Computed values

Compound & Symmetry & Case & observed & Functional & Remark & Result \\
\hline
orthorhombic TbAuZn & Pnma & - & - & PBE & - & density 11.21 g/cm³; energy above competing phases -28 meV/atom; states at Fermi level 0.57 per eV per atom \\
orthorhombic La$_{2}$Ir$_{2}$Zn & Immm & - & - & r2SCAN & - & bulk modulus 108 GPa \\
rhombohedral Al$_{3}$P$_{3}$N$_{8}$ & R$\bar{3}$m & - & - & PBE & - & volume 9 Å³ per atom \\
monoclinic RePN$_{3}$ & C2/c & - & - & r2SCAN & - & formation energy -0.3 eV per atom \\
rhombohedral LiCdP & R$\bar{3}$m & - & - & r2SCAN & - & volume 19 Å³ per atom \\
triclinic NaOH·2H$_{2}$O & P$\bar{1}$ & - & - & r2SCAN+rVV10 & - & density 1.69 g/cm³; energy above competing phases 12 meV/atom; cohesive energy 3.59 eV/atom \\
cubic MnSc$_{2}$Se$_{4}$ & Fd$\bar{3}$m & - & saturation moment per atom = 0.6786 μB (single crystal, in a saturating field, 0.5 K, pulsed-field magnetization to 23 T) & r2SCAN & - & magnetic moment 0.0 μB per atom \\
K2HfCl6 & P21/c & - & - & G0W0 with the Bethe-Salpeter equation (from r2SCAN) & - & computed optical gap by G0W0 and the Bethe-Salpeter equation 5.27 eV; energy of the lowest direct exciton by G0W0 and the Bethe-Salpeter equation 5.28 eV; computed binding energy of the exciton that the optical gap counts 2.23 eV \\
monoclinic MnNb$_{2}$O$_{7}$ & C2/c & - & - & r2SCAN+U & the magnetic order is undecided & largest atomic moment 2.65 μB; magnetisation 0.32 T; lead of parallel spins over the best other order 0.0 meV per magnetic atom \\
NiRhF8 & P-1 & - & - & r2SCAN+U & - & formation energy -1.6 eV per atom \\
triclinic ZnS$_{2}$O$_{7}$ & P$\bar{1}$ & - & - & PBE & - & formation energy -1.3 eV per atom \\
orthorhombic BaNiP$_{2}$ & Cmcm & - & - & HSE06 with spin-orbit coupling & - & computed band gap 1.2 eV \\
orthorhombic Ba$_{8}$(O$_{2}$)$_{9}$ & Fmmm & - & - & HSE06 & - & computed least direct gap 1.08 eV \\
RbLiWO4 & I-4 & - & - & PBE & - & volume 20 Å³ per atom \\
monoclinic Na$_{2}$Si$_{3}$O$_{7}$ & C2/c & compare: mixture & - & RPBE against the same mixture & - & energy in RPBE above the mixture of its competing phases 131 meV per atom \\
Sc3ZrAl2Si4 & Amm2 & - & - & r2SCAN & - & density 3.78 g/cm³; energy above competing phases 29 meV/atom; cohesive energy 5.09 eV/atom; states at Fermi level 0.41 per eV per atom \\
Ba2Mn3O8 & C2/m & - & - & r2SCAN & - & volume 14 Å³ per atom \\
rhombohedral Cd$_{2}$Re$_{6}$O$_{3}$N$_{9}$ & R3 & - & - & r2SCAN & - & density 10.03 g/cm³; energy above competing phases 108 meV/atom; cohesive energy 5.26 eV/atom; states at Fermi level 0.30 per eV per atom \\
monoclinic Ti$_{2}$VO$_{5}$ & C2/c & - & - & r2SCAN+U & - & density 4.40 g/cm³; energy above competing phases 11 meV/atom \\
cubic Ti$_{6}$OsAs & Pm$\bar{3}$ & - & - & PBE & - & density 7.21 g/cm³; energy above competing phases 95 meV/atom; cohesive energy 5.80 eV/atom; states at Fermi level 1.42 per eV per atom \\
Li2Fe5S8 & C2/m & - & - & r2SCAN & - & magnetic moment 0.3 μB per atom \\
marcasite LiO$_{2}$ & Pnnm & - & - & r2SCAN & - & formation energy -1.0 eV per atom \\
tetragonal SnBaLi$_{2}$Se$_{4}$ & I$\bar{4}$2m & - & - & r2SCAN & - & magnetic moment 0.0 μB per atom \\
rhombohedral NaCrF$_{6}$ & R$\bar{3}$ & - & - & r2SCAN+U & - & formation energy -2.5 eV per atom \\